[EAM (force field)] Mo2Co5NiAl4 [I4/mmm] (remark: doubtful: it relaxed to a cell whose proportions differ from the given one's by over 8%): polycrystalline transverse sound velocity = 2.280 km s⁻¹, θD from the mean sound velocity = 318.6 K
[r²SCAN] Nb2Fe [I4/mcm]: cell volume per atom = 16 A^3/atom
[HSE] TiTa2Mn [P4/mmm]: bulk modulus = 195 GPa
[r²SCAN] trilayer nickelate La4Ni3O8: net magnetization = 0.1 μB per atom
[r²SCAN] SrLi2GeS2Se2 [C2], +2% biaxial strain in the (001) plane: wavenumber of the lowest-lying optical phonon at the Brillouin zone centre (negative if imaginary) = 85.28 1/cm, ε∞ (isotropic average) = 4.849, isotropically averaged refractive index n(λ → ∞) = 2.202
[GGA-PBEsol] Sc3CoAl3Ge2 [P-62m]: wavenumber of the lowest-lying optical phonon at the Brillouin zone centre (negative if imaginary) = 168.1 1/cm
[rigid-ion Morse (force field)] thortveitite (Sc2Si2O7) [C2/m], +1.5% biaxial strain in the (100) plane: E_strain = 4.998 meV atom⁻¹, average of the two in-plane principal stresses (tension taken as positive) = 4.523 GPa
[LDA] WSi5C6 [C222] (remark: doubtful: it includes the strain energy of another functional's geometry): E_form = 0.1 eV atom⁻¹
[PET-OMAD-S (machine-learned potential)] MgZnHg2S4 [I-42m]: E_form = -0.6 eV atom⁻¹
[r²SCAN] MgCdSi2SbAs3 [P1]: E_form = -0.2 eV atom⁻¹
[r²SCAN+SOC] KAu2P2 [I4/mmm]: cell volume per atom = 20 A^3/atom
[HSE] TaTe4 [P4/mcc], +0.8% uniaxial strain along [001]: cell volume per atom = 30 A^3/atom [experiment: unstrained TaTe4 (P4cc): volume = 28.89 Å³/atom (diffraction)]
[GGA-PBEsol] NaAlSnO4 [I-4]: elastic modulus C33 = 49.25 GPa, elastic modulus C44 = 25.88 GPa, polycrystalline Poisson's ratio ν (Hill average) = 0.291, longitudinal sound speed in the polycrystalline material = 4.543 km s⁻¹, polycrystalline transverse sound velocity = 2.467 km s⁻¹, θD from the mean sound velocity = 327.9 K
[r²SCAN] Nb3Cr [Immm]: wavenumber of the lowest-lying optical phonon at the Brillouin zone centre (negative if imaginary) = 163.1 1/cm
[LDA] Sr2WAlO6 [Fm-3m]: calculated bandgap energy = 0.0 eV
[GGA-PBEsol] tetragonal PbTiO3 [P4mm], -3.6% uniaxial strain along [100], other dimensions held: calculated minimum direct band gap = 2.390 eV
[r²SCAN] Hf2RuSi2 [Immm]: E_form = -0.9 eV atom⁻¹
[r²SCAN+D3(BJ)] Mg2HgZnSe4 [R3m]: E_form = -1.0 eV atom⁻¹
[r²SCAN] HfZrN2 [P63/mmc]: cell volume per atom = 12 A^3/atom
[r²SCAN] V2Cu3 [I4/mmm]: cell volume per atom = 12 A^3/atom
[HSE] AuAgPb4 [P4/mmm] (remark: without LO-TO splitting): highest phonon wavenumber at q = 0 (without LO–TO splitting) = 101 1/cm
[vdW-DF-cx] PtCo2Pd [P4mm], on the lattice of FeCo2Pd: density of states N(E) averaged over approximately EF ± 0.2 eV = 0.985 states/eV per atom, Fermi velocity averaged over the Fermi surface = 3.707 10⁵ m/s, electron spin polarization in an energy window around EF = -36.70 %, largest local spin magnetic moment μ_spin = 1.713 μB
[r²SCAN+D3(BJ)-ATM] K2PdO2 [Cmc2_1]: E_form = -1.2 eV atom⁻¹
[r²SCAN] TaCu5Al4 [P4/mmm]: cell volume per atom = 13 A^3/atom
[DD-r²SCANH] LuVO4 [P2/c]: calculated bandgap energy = 3.7 eV [experiment: LuVO4 (I41/amd): band gap = 3.76 eV (optical absorption)]
[PBEsol on HSE06 bands+SOC] GeSiN2O [Cm]: direction-averaged μe at 300 K = 198.7 cm²/Vs, mean mobility of electrons parallel to the strained plane at T = 300 K = 186.3 cm²/Vs, μe,⊥(300 K) along the strain-plane normal = 223.3 cm²/Vs
[rVV10] HfSnZrSe5Te [Cm]: bulk modulus = 29 GPa
[r²SCAN+D3(BJ)] K3H2F [Immm], at 3 GPa: calculated bandgap energy = 4.4 eV
[GGA-PBEsol] Zr4AgAl3 [I4/mmm]: E_form = -0.4 eV atom⁻¹
[WC] ZrTiSi2O8 [I-4m2]: ZrSiO4–TiSiO4 mixing energy (I41/amd endmembers as reference) = 21.91 meV atom⁻¹
[GGA-PBEsol] delafossite PtCoO2, at 15 GPa: density of states N(E) averaged over approximately EF ± 0.2 eV = 0.153 states/eV per atom, Fermi velocity averaged over the Fermi surface = 6.805 10⁵ m/s
[PET-MAD-S 1.6 (machine-learned potential)] Al3AsSb2 [P-3m1] (remark: without LO-TO splitting): highest phonon wavenumber at q = 0 (without LO–TO splitting) = 270 1/cm